Computed values

BiBa (C2/m)
functional: r²SCAN+rVV10
density of electronic states at εF: 0.18 per eV per atom

PuBa₅S₆ (C2/m)
functional: HSE06 hybrid DFT
calculated band-gap energy: 0.00 eV

Ta₂Mn₄O₉ (Cc)
functional: r²SCAN+U
G-modulus: 64.6 GPa
modulus of elasticity in tension: 171 GPa
Poisson coefficient: 0.32
ρ_calc: 6.89 g/cm³
B: 160 GPa
A^U: 0.15
observed: Ta2Mn4O9 (P-3c1): bulk modulus 153.3 GPa (powder, high-pressure synchrotron XRD); Ta2Mn4O9 (hexagonal, Mn4Nb2O9 type, P-3c1): density 6.81 g/cm³ (X-ray density)

Fe₂CaSi₂ (I4/mmm)
functional: r2SCAN meta-GGA
free-carrier plasma energy without interband screening: 2.12 eV
lowest plasmon excitation energy: 16.81 eV
solar absorptance of an opaque sample: 48 %
visible light transmittance of a 10 nm film: 27 %
average imaginary part of the interband relative permittivity (800–2500 nm): 30

ordered Na₀.₅Li₀.₅ZnF₃ (C2/c)
functional: r2SCAN meta-GGA
minimum lithium–fluorine bond distance d_min: 1.84 Å
minimum zinc–fluorine bond distance d_min: 1.87 Å
minimum sodium–fluorine bond distance d_min: 2.32 Å

Sn₂FeCaO₆ (P4₂/nmc)
functional: r²SCAN+U
electron DOS effective mass: 0.19 m₀
CB effective density of states at room temperature: 2.1e+18 per cm³
ΔE to next CB (same spin): 2.57 eV
energy separation to the opposite-spin conduction band minimum: 0.13 eV
mh*: 17 m₀
valence-band density-of-states effective mass: 9.5 m₀

Pt₂Rh₃La₈ (C2/m)
functional: r2SCAN meta-GGA
atomic volume: 31.9 Å3/atom

AgMg₈Sc₂ (P4/mmm)
functional: r2SCAN meta-GGA
CIE 1976 lightness: 81
color coordinate a*: 0.00
b* value: -2
metric chroma C*ab: 2

In₄Y₃Sr (P4/mmm)
functional: r2SCAN meta-GGA
Sr-4d N(EF) per eV per Sr atom: 0.35
Y-4d N(EF) per eV per Y atom: 0.81
In-5s N(EF) per eV per In atom: 0.036
In-5p N(EF) per eV per In atom: 0.24

Sn₆CuTi₁₀ (P3̄1m), tin-119 Mössbauer spectra
functional: r2SCAN meta-GGA
isomer shift (IS) at the Sn site relative to CaSnO₃ or SnO₂: 1.69 mm/s

Ga₂Cu₂Hf (I4/mmm)
functional: r2SCAN meta-GGA
minimum Ga–Ga interatomic distance: 2.35 Å
minimum copper–gallium bond distance d_min: 2.38 Å
minimum hafnium–gallium bond distance d_min: 2.95 Å

AlCuNiHf (P3̄m1)
functional: r2SCAN meta-GGA
average imaginary part of the interband relative permittivity (800–2500 nm): 27

SnCdRb₂Cl₆ (R3̄)
functional: HSE06 hybrid DFT
calculated band-gap energy: 2.96 eV

Cu₆Pd (R3̄m)
functional: r2SCAN meta-GGA
mean Bader basin volume V_Bader of Pd: 15.6 Å3
mean Bader basin volume V_Bader of Cu: 11.5 Å3

SnRh₅Sc₂Ge₂ (P4/mbm)
functional: r2SCAN meta-GGA
atomic volume: 16.1 Å3/atom

PuCs₅O₆ (C2/m)
functional: r2SCAN meta-GGA
magnetic moment: 0.08 μB per atom

CuAmS2 (P21/c)
functional: r2SCAN meta-GGA
absolute local spin moment on Am including SOC: 5.75 μ_B
total spin moment M_spin with spin–orbit coupling (SOC): 5.85 μB per formula unit

MnLi₂GeSe₄ (Pmn2₁)
functional: r2SCAN meta-GGA
minimum germanium–selenium bond distance d_min: 2.36 Å
minimum lithium–selenium bond distance d_min: 2.51 Å
minimum manganese–selenium bond distance d_min: 2.52 Å

ScBa₂O₄ (I4/mmm)
functional: r2SCAN meta-GGA
Ba-5d N(EF) per eV per Ba atom: 0.061
Sc-3d N(EF) per eV per Sc atom: 0.021
O-2p N(EF) per eV per O atom: 1.02

Ca6PN (C2/m)
functional: r²SCAN+rVV10
Vzz(P): -1.72 ×10²¹ V/m²
P quadrupolar asymmetry parameter ηQ: 0.43
Vzz(N): -0.20 ×10²¹ V/m²
N quadrupolar asymmetry parameter ηQ: 0.41
N quadrupolar coupling constant CQ (absolute value): 0.100 MHz
highest nuclear quadrupole resonance frequency of nitrogen: 0.085 MHz

BaMnGa2Ge (P4/mmm)
functional: r2SCAN meta-GGA
CIE 1976 lightness: 76
color coordinate a*: 3
b* value: 0.00
metric chroma C*ab: 3

PtSe₂Br₂ (C2/m)
functional: r²SCAN+rVV10 shifted to the HSE06 gap
calculated optical absorption onset relative to Eg: 0.18 eV
optical absorption edge at 10 μm⁻¹ (direct transitions only): 1.72 eV
direct absorption coefficient at 589 nm: 27 per μm
maximum theoretical PV efficiency for a 0.5-micrometer-thick absorber (direct absorption only): 26.9 %

Bi₂La₆AsTe₃ (C2/m)
functional: r²SCAN+rVV10
band center ε_5s − EF of occupied Te states: -12.05 eV
per-atom electron population of the occupied Te(5p) states: 4.4
band center ε_5p − EF of occupied Te states: -3.81 eV

KC₆HO₄Cl₂·2H₂O (P2₁/c)
functional: r2SCAN meta-GGA
non-SOC r2SCAN band gap: 1.55 eV

AgTe2Se (R3m)
functional: r²SCAN+rVV10
average QTAIM charge of Ag: 0.21 e
average QTAIM charge of Te: 0.13 e
average QTAIM charge of Se: -0.47 e

Au₂ScGe (Cmcm)
functional: r2SCAN meta-GGA
CIE 1976 lightness: 79
color coordinate a*: 3
b* value: -1
metric chroma C*ab: 3

Cu₂Pd₈Zr (C2/m)
functional: r2SCAN meta-GGA
interband ε2 at 3 eV: 15
interband ε2 at 5 eV: 6.6

C₂₀H₈Cl₂N₄O₄ (P2₁/c)
functional: HSE06 hybrid DFT
calculated band-gap energy: 3.18 eV

Ga₄Ni₅Sr₂ (Fmmm)
functional: r2SCAN meta-GGA
atomic volume: 17.1 Å3/atom

ZnPbCs₂Br₆ (Fm3̄m)
functional: r²SCAN+rVV10
atomic volume: 34.2 Å3/atom

LaZn2Ga2 (I4/mmm)
functional: r2SCAN meta-GGA
atomic volume: 19.5 Å3/atom

Ba3TmRu2O9 (P63/mmc)
functional: r2SCAN meta-GGA
remark: 4f levels left out; 4f moments left out
pressure derivative of the band gap: 16.1 meV/GPa
calculated volume deformation potential of the band gap aV: -2.17 eV
d ln M/d ln V: 0.14
B: 135 GPa